2H-NbSe$_{2}$ (P6$_{3}$/mmc, No. 194), nanosheet, 3 layers; DFT-LDA; cleavage energy E$_{cl}$ 0.38 J/m2
Bi$_{2}$RuFeO$_{6}$ (R3, No. 146), substitutional silicon impurity at the bismuth site (site 2 of 2), 1 in 6; r2SCAN meta-GGA (remark: not the ground state; doubtful); density of states N(E) averaged over approximately E$_{F}$ ± 0.4 eV 0.355 states/eV per atom; spin polarization around the Fermi energy -36.01 %; total spin magnetic moment of the cell 13.77 μB; largest local spin magnetic moment μ$_{spin}$ 3.701 μB
WVO4 (Cmmm); r2SCAN meta-GGA (remark: not the ground state); net spin moment 0.35 μB per atom
In$_{2}$AsSb (R$\bar{3}$m, No. 166), (11$\bar{2}$0) face, 6.2 Å film; GGA-PBE; calculated energy gap 0.00 eV [measured: InAs0.50Sb0.50 (alloy, zinc blende, F-43m): band gap 0.11 eV (film, 5 K, magneto-infrared transmission)]